When In2NiCu [P4/mmm, no. 123] is calculated with LDA, the volume is 15.2 Å³ per atom. We ran r2SCAN on V2MoRe [F-43m, no. 216] and found that its volume is 14.1 Å³ per atom. We ran PET-OMAD-S (machine-learned potential) on ScZrRhCu [F-43m] and found that its volume is 16.8 Å³ per atom. We ran GFN1-xTB (tight binding) on ordered Si0.5Ge0.5 [P3m1, no. 156] and found that its volume is 23.1 Å³ per atom. We ran vdW-DF2 on CsLaSe2 [P-3m1, no. 164] and found that its volume is 39.3 Å³ per atom. We ran PBEsol on B4P2AsSb [Amm2, no. 38] (at 2.5 GPa) and found that its volume is 13.3 Å³ per atom. When Ba2YO3F [P4/nmm] is calculated with SevenNet-l3i5+D3(BJ) (machine-learned potential), the volume is 19.0 Å³ per atom. When V3Te4 [P63/m, no. 176] is calculated with PBEsol, the volume is 22.3 Å³ per atom. Experiment gives V3Te4 (C2/m) a volume of 22.29 Å³/atom (diffraction). We ran PET-MAD-S 1.6 (machine-learned potential) on La3Hf2ScGa6 [Cmmm, no. 65] and found that its volume is 22.2 Å³ per atom. When tungsten monohydride [P63/mmc, no. 194] (-4.5% biaxial strain in the (0001) plane) is calculated with MACE-MPA-0 (machine-learned potential), the volume is 8.7 Å³ per atom. When LiNbO3-type magnesium titanate [R3c, no. 161] (+2% uniaxial strain along [11-20]) is calculated with LDA, the volume is 10.0 Å³ per atom. Experiment gives unstrained MgTiO3 (R-3) a volume of 10.26 Å³/atom (diffraction). When Mo5RhAl2 [P-4m2] is calculated with SevenNet-0 (machine-learned potential), the volume is 15.3 Å³ per atom. When ilmenite-type magnesium metastannate [R-3, no. 148] is calculated with PET-OMAD-S (machine-learned potential), the volume is 11.3 Å³ per atom. We ran rVV10 on TiPt2Se6 [P-3m1, no. 164] (at 6 GPa) and found that its volume is 20.3 Å³ per atom. We ran r2SCAN+SOC on GaAl4N2As3 [R3m, no. 160] (+1.5% biaxial strain in the (0001) plane) and found that its volume is 17.9 Å³ per atom. When VRh [Pm-3m] is calculated with HSE06, the volume is 14.1 Å³ per atom. Experimentally, VRh (P4/mmm) has a volume of 13.58 Å³/atom (diffraction). When Zr2BTe [R-3m, no. 166] is calculated with LDA, the volume is 18.6 Å³ per atom. We ran MS1 on stannite-type Cu2ZnSiTe4 (at 3 GPa) and found that its volume is 25.0 Å³ per atom. When arsenic triselenide [P-3m1, no. 164] (at 1 GPa) is calculated with rev-vdW-DF2, the volume is 23.0 Å³ per atom. As measured, As2Se3 (P21/c) at ambient pressure has a volume of 25.93 Å³/atom (diffraction). When ordered Zr0.5Ti2.5Sn [I4/mmm, no. 139] is calculated with SevenNet-l3i5 (machine-learned potential), the volume is 18.9 Å³ per atom. We ran PET-OMAD-S (machine-learned potential) on In2Ga4AsP3Sb2 [C2, no. 5] and found that its volume is 24.8 Å³ per atom. We ran N12 on NbTiVSi6 [Fmm2, no. 42] and found that its volume is 13.7 Å³ per atom. We ran mBEEF on ordered Ga0.5Al0.5Bi [R3m, no. 160] and found that its volume is 32.1 Å³ per atom. We ran r2SCAN on MgAsPN4 [Cc, no. 9] and found that its volume is 12.5 Å³ per atom. We ran r2SCAN-L on ordered Cs0.8K0.2F [I4, no. 79] and found that its volume is 25.3 Å³ per atom. We ran PBEsol on HfNi2Si2 [I4/mmm, no. 139] (at 10 GPa) and found that its volume is 12.6 Å³ per atom. We ran HSE06 on CaPt2GaSi [I4mm, no. 107] and found that its volume is 17.8 Å³ per atom. We ran optB88-vdW on hexagonal close-packed zinc and found that its volume is 15.0 Å³ per atom. Experiment gives it a volume of 15.21 Å³/atom (diffraction). When RbLi2Sb [R-3m] is calculated with HSE06, the volume is 30.0 Å³ per atom. We ran HISS on Ti4ZrRh [P4/mmm, no. 123] and found that its volume is 17.2 Å³ per atom. When chalcopyrite BeSnP2 is calculated with r2SCAN, the volume is 19.9 Å³ per atom. We ran PBEsol on ordered Mg0.5Cd0.5S [P-4m2, no. 115] and found that its volume is 23.6 Å³ per atom.